orthorhombic PbZrO3 (Imma), scandium substitutional on zirconium (ScZr), sublattice concentration 1/6 by DFT-PBEsol => energy of substitution 1.92 eV
tetragonal HfPd2Ag (P4/mmm), zirconium substitutional on hafnium (ZrHf), sublattice concentration 1/8 by rev-vdW-DF2 (remark: doubtful: it includes the strain energy of another functional's geometry) => energy of substitution 0.25 eV
orthorhombic perovskite ZnGeO3, phosphorus substitutional on oxygen (PO) (4-fold site), sublattice concentration 1/24 by SevenNet-l3i5 (machine-learned potential) => energy of substitution 4.61 eV
rhombohedral PbSnSSe(10-10) surface (R-3m), film thickness 3.6 Å by DFT (r2SCAN) => average nearest-neighbor distance ⟨dNN⟩ 2.655 angstrom, geometric slab thickness excluding atomic radii 4.042 angstrom, shortest interatomic distance d_min 2.451 angstrom
monoclinic WMoS3Se (Pm), two-dimensional (2D) nanosheet, number of layers: 1 by rev-vdW-DF2 (remark: doubtful) => electron affinity 4.31 eV
triclinic CsAg3F6 (P1), neutral silver vacancy defect (VAg) (site 2 of 3), 30-site supercell by DFT-PBEsol => calculated widest DOS gap near the Fermi level EF 1.726 eV, calculated HOMO-LUMO gap 0.000 eV
Hf2IrCo2, thin (100)-oriented layer, with a thickness of about 10 Å, orientation given in the ordered crystal's own axes by HSEsol (remark: doubtful) => work function 3.39 eV
tetragonal Cu2AlBS4(100) surface (I-4), film thickness 7.6 Å by hybrid DFT (HSE06) => calculated bandgap energy 2.09 eV
orthorhombic Ta3MoS6Se2 (Imm2), niobium substitutional on tantalum (NbTa) (next to 4 S and 2 Se), sublattice concentration 1/6 by HISS => average DOS within approximately ±0.4 eV of the Fermi level 0.389 states/eV per atom
hexagonal CrRhAs(10-10) surface (P-62m), film thickness 5.5 Å by DFT (r2SCAN) (remark: not the ground state) => calculated bandgap energy 0.00 eV; vs experiment: bulk CrRhAs (P-62m): band gap = 0 eV (a metal, no gap)
orthorhombic SrMgSi(100) surface (Pnma), film thickness 15.5 Å by hybrid DFT (HSE06) => calculated smallest direct gap 0.294 eV
rhombohedral KNaBeGeCl6 (R3) by hybrid DFT (HSE06) => heat of formation -1.49 eV per atom